With MACE-MPA-0 (machine-learned potential), we obtain for a neutral arsenic self-interstitial in Ni5GeAs (space group No. 123) (28-atom cell, chemical potentials of the pure elements) a formation energy E_f of 1.69 eV. With DFT (r2SCAN), we obtain for cobalt substituting for nickel (site 3 of 3) in Ni3PdPt4Ge8 (space group No. 8) (substituted fraction x = 1/6) a cell parameter a of 11.17 Å, a unit cell dimension b of 7.171 Å, a cell length c of 6.062 Å, a mean dopant–neighbour distance over the 6 closest atoms of 2.418 Å and a relative change in mean atomic volume of -0.375 %. Calculations on bismuth substituting for tin in SnZrS2Se2 (space group No. 2) (substituted fraction x = 1/4) with DFT (LDA) (remark: doubtful: it includes the strain energy of another functional's geometry) yield a ΔE_sub of 0.69 eV. With DFT (r2SCAN), we obtain for CuRbO2 (space group No. 63) a volume per atom of 19.4 A^3/atom. Measurements on it find a volume of 19.50 Å³/atom (diffraction). Calculations on the (10-11) surface of Ca4Pd2Au (space group R-3m) (12.7 Å film) with DFT-PBEsol yield a workfunction of 2.74 eV. With DFT-PBEsol, we obtain for the (010) CaP4 surface (space group No. 14) (5.2 Å thick film) an electron affinity χ of 4.65 eV. With DFT (r2SCAN), we obtain for a neutral hydrogen interstitial in CrRbCl3 (space group No. 15) (40-atom cell, chemical potentials of the pure elements) (remark: not the ground state) a formation energy E_f of 0.83 eV. With N12, we obtain for copper substituting for hafnium in Hf2Si (space group No. 140) (6.25% Cu substitution) a density of states within about 0.4 eV of the Fermi energy of 0.606 states/eV per atom. Calculations on a sheet of Pt2Se3Te (space group C2/m) (3 layers) with DFT (LDA) yield a density of states within about 0.2 eV of the Fermi energy of 0.219 states/eV per atom. With DFT (LDA), we obtain for a neutral vacancy on the calcium sublattice (next to 3 Ca, 1 La and 12 Zn) in Zn8LaCa3 (space group No. 143) (36-atom cell, chemical potentials of the pure elements) (remark: doubtful: it includes the strain energy of another functional's geometry) a formation energy E_f of 1.36 eV. Calculations on MoCrY2CSi2 (space group No. 8) with PET-OMat-S (machine-learned potential) yield a volume per atom of 16.7 A^3/atom. Calculations on a neutral S vacancy (site 1 of 8) in SnNb2MoS8 (space group P3m1) (36-atom cell) with rMS-RPBEl (remark: doubtful: the cells may be in different spin or electronic states, so their differences needn't come from the stated change) yield a density of states within about 0.4 eV of the Fermi energy of 0.310 states/eV per atom, a M_tot per cell of 0.012 μB and a highest spin moment of any atom of 0.003 μB. Calculations on molybdenum substituting for tantalum in AlTa2C MAX phase (substituted fraction x = 1/16) with HISS yield a density of states within about 0.4 eV of the Fermi energy of 0.259 states/eV per atom. Calculations on the (11-20) surface of ScSb (space group P63/mmc) (10.2 Å film) with hybrid DFT (HSE06) yield a calculated band-gap energy of 0.00 eV. With hybrid DFT (HSE06), we obtain for the (110) GaNiFeMn surface (space group No. 216) (4.0 Å thick film) (remark: doubtful: it includes the strain energy of another functional's geometry) a specific surface energy of 0.78 J/m^2. Calculations on the (010) Al2CuPtRu2 surface (space group No. 65) (12.6 Å thick film) with DFT-PBEsol yield a workfunction of 4.96 eV. Calculations on the (100) NiTe surface (space group No. 87) (9.0 Å thick film) with DFT-PBEsol yield a density of states within about 0.2 eV of the Fermi energy of 0.589 states/eV per atom. Calculations on a neutral vacancy on the oxygen sublattice (site 3 of 6) in Cu3K2Se4O12 (space group No. 2) (42 atoms/cell) with r2SCAN+D4 (remark: doubtful: the moment doesn't fit the electron count, so bands are partly filled on this k-mesh) yield a M_tot per cell of 5.733 μB and a highest spin moment of any atom of 0.697 μB. With DFT (r2SCAN), we obtain for potassium substituting for strontium in TaMgSrBaO6 (space group No. 216) (substituted fraction x = 1/4) a density of states within about 0.4 eV of the Fermi energy of 0.744 states/eV per atom. Calculations on a neutral Sb-on-Ir antisite in LaIrSbO (space group P4/nmm) (32-atom cell, from the pure elements) with optB88-vdW (remark: doubtful: it includes the strain energy of another functional's geometry) yield a formation energy E_f of 2.00 eV. With hybrid DFT (HSE06), we obtain for neutral antisite sulfur on the thallium sublattice in TlNaS3 (space group No. 8) (30 atoms/cell) a calculated largest energy gap near the Fermi level of 1.595 eV and a calculated HOMO-LUMO gap of 0.000 eV. Calculations on Cl substituting for Se (site 2 of 8) in V9Se8 (space group P1) (1 in 16) with DFT-PBEsol yield a ΔE_sub of 0.78 eV. Calculations on Al5P4Sb (space group No. 82) with SevenNet-0 (machine-learned potential) yield a formation energy from the elements of -0.53 eV/atom. With r2SCAN+D3(BJ), we obtain for In substituting for Ta in 3R-TaSe2 (space group R3m) (25% In) a cell parameter a of 3.545 Å, a cell length c of 19.39 Å, a mean dopant–neighbour distance over the 6 closest atoms of 2.765 Å and a relative change in mean atomic volume of 6.223 %. Calculations on the (110) Ga2ZnY3 surface (space group No. 123) (9.9 Å thick film) with HSE12s (remark: doubtful: it includes the strain energy of another functional's geometry) yield a specific surface energy of 1.11 J/m^2. Calculations on the (010) Sr3SSe2 surface (space group No. 71) (9.2 Å thick film) with DFT (r2SCAN) yield a specific surface energy of 0.42 J/m^2. With r2SCAN+rVV10, we obtain for the (010) Zn2Cd3Se2Te3 surface (space group No. 44) (8.7 Å thick film) an electron affinity χ of 3.82 eV. With SCAN+rVV10, we obtain for the (010) Mg2CaS3 surface (space group No. 71) (8.1 Å thick film) an ionization potential (IP) of 5.49 eV. With hybrid DFT (HSE06), we obtain for RbNaZnS2 (space group C2/c) a formation energy from the elements of -1.14 eV/atom. Calculations on the (010) CuAu4Pd3 surface (space group No. 12) (8.0 Å thick film) with DFT-PBEsol yield a specific surface energy of 1.55 J/m^2. With DFT (r2SCAN), we obtain for a neutral Nb vacancy (site 1 of 2) in Ti3Nb2Ru6Al (space group Pmm2) (24-atom cell) (remark: doubtful: the average over energy may be far from the value at the Fermi level itself, and can even change the other way) a density of states within about 0.4 eV of the Fermi energy of 0.356 states/eV per atom. With DFT-PBEsol, we obtain for the (001) surface of V2Pd3 (space group Cmcm) (6.5 Å film) (remark: doubtful) a density of states within about 0.2 eV of the Fermi energy of 1.228 states/eV per atom, a spin polarization near the Fermi level of 13.68 % and a highest spin moment of any atom of 1.071 μB.